DFT results

Ga2PAs (space group P3m1), -3% biaxial strain in the (10-10) plane by PBE+D3 => cell volume per atom 21 Å³/atom
ordered Ta0.5Nb0.5O2 (space group Cmmm, orthorhombic), under an applied pressure of 2.5 GPa by GGA-PBEsol => cell volume per atom 12 Å³/atom
TiSiO4 (space group Pnc2, orthorhombic) by PBE0 => computed direct gap E_g,dir 5.092 eV
Pt (space group Fm-3m) by GGA-PBE => Poisson's ratio (Voigt–Reuss–Hill average) 0.407, longitudinal sound velocity v_l (polycrystalline) 3.845 km s⁻¹, transverse elastic wave velocity in the polycrystal 1.525 km s⁻¹, θ_D from elastic constants 205.8 K; vs measured: Poisson's ratio = 0.39 (fcc, 293 K), longitudinal speed of sound = 3.96 km/s (polycrystal, 293 K), transverse speed of sound = 1.67 km/s (polycrystal, 293 K), Debye temperature = 220 K (fcc)
rhombohedral Bi (space group R-3m) by PW91 => isotropically averaged Drude plasma energy 2.172 eV, ω_p (basal plane) 2.318 eV, product of resistivity and electron mean free path in the ab plane 79.56 10⁻¹⁶ Ω m²
wurtzite BN, -2% (11-20) biaxial strain by GGA-PBEsol => lattice strain Δd/d_0 of the (11-20) planes 0.479 %
TiSn3S2Se6 (space group P3m1, trigonal) by PBE+D3(BJ) => cell volume per atom 24 Å³/atom
SiC (space group P3m1, trigonal), -1.5% (10-10) biaxial strain by EDIP (force field) => E_strain 7.292 meV/atom, ⟨σ_∥⟩ (tension positive) -7.630 GPa
BiAlPAs (space group P3m1, trigonal), in the unit cell of InAlPAs by GGA-PBE => min. optical phonon freq. at Γ (imag. as negative) -41.90 1/cm
Pd4Al3Pb (space group R3) by GGA-PBE => mean density of states in a window of roughly ±0.2 eV centred on E_F 0.212 states/eV per atom
ordered W0.5Mo0.5Se2 (space group P-6m2, hexagonal), +1% (0001) biaxial strain by r²SCAN => hole effective mass (harmonic mean over directions) 0.778 m₀
MgHgZn2Te4 (space group P-4m2, tetragonal), uniaxial [100] strain of -1.5% by PET-OMat-S (machine-learned potential) => cell volume per atom 32 Å³/atom
Hf9W4S (space group P63/mmc), +2% biaxial strain in the (0001) plane, other dimensions held by MACE-MPA-0 (machine-learned potential) => E_strain 15.59 meV/atom, ⟨σ_∥⟩ (tension positive) 5.980 GPa
ordered Sn0.5Ge0.5S, two-dimensional (2D) nanosheet, uniaxial strain ε_yy = -1.5%, y in-plane and ⊥ shortest lattice vector by rev-vdW-DF2 => E_strain 0.444 meV/atom, in-plane uniaxial stress (+ tensile, − compressive) -0.370 N/m
Ag3AuIn4N4I4 (space group C2, monoclinic), uniaxial [010] strain of -1.2% by GGA-PBEsol => cell volume per atom 24 Å³/atom
RuTaO4 (space group P2_1/c, monoclinic) by LAK (remark: doubtful: it includes the strain energy of another functional's geometry) => formation enthalpy -2.2 eV per atom
Li2CoSn (space group P-3m1, trigonal) by GGA-PBE => net magnetic moment μ 0.1 μ_B/atom
InGaSTe (space group Pm, monoclinic) by GGA-PBE => min. optical phonon freq. at Γ (imag. as negative) 41.01 1/cm
Pt7Si4 (space group P-6m2, hexagonal) by MACE-MPA-0 (machine-learned potential) => cell volume per atom 16 Å³/atom
AgInPCl (space group P-6m2, hexagonal) by WC => mean density of states in a window of roughly ±0.2 eV centred on E_F 0.548 states/eV per atom, average electron speed at the Fermi level 5.090 10⁵ m/s
SrGa4 (space group I4/mmm, tetragonal) by GGA-PBE => mean density of states in a window of roughly ±0.2 eV centred on E_F 0.254 states/eV per atom, isotropically averaged Drude plasma energy 4.562 eV, ω_p (basal plane) 5.152 eV, intraband plasma frequency ω_p (E ∥ c) 3.058 eV, directionally averaged resistivity–mean free path product 23.34 10⁻¹⁶ Ω m², product of resistivity and electron mean free path in the ab plane 18.98 10⁻¹⁶ Ω m²
GaAl3AsSb3 (space group Cm, monoclinic), -2% (100) biaxial strain by GGA-PBEsol => hole effective mass (harmonic mean over directions) 0.151 m₀, E_strain 8.872 meV/atom, ⟨σ_∥⟩ (tension positive) -2.623 GPa
TiSe2 (space group Fm-3m, cubic), under an applied pressure of 2 GPa by SevenNet-0 (machine-learned potential) => cell volume per atom 21 Å³/atom; vs measured: TiSe2 (P-3m1) at ambient pressure: volume = 21.80 Å³/atom (diffraction)
RuRhPtNi (space group Pmmm, orthorhombic) by GGA-PBEsol => density ρ 14.44 g cm⁻³, average nearest-neighbor distance 2.638 Å, a-axis length 3.727 Å, b lattice parameter 3.735 Å, length of lattice vector c 3.781 Å, average nearest-neighbor distance at the 12-coordinate Rh site 2.650 Å